r2SCAN+rVV10 predicts that LaNiGa [P21/c] has a volume of 20.4 Å³ per atom. When LaNiGa (P21/c) is measured, the volume is 20.64 Å³/atom (diffraction).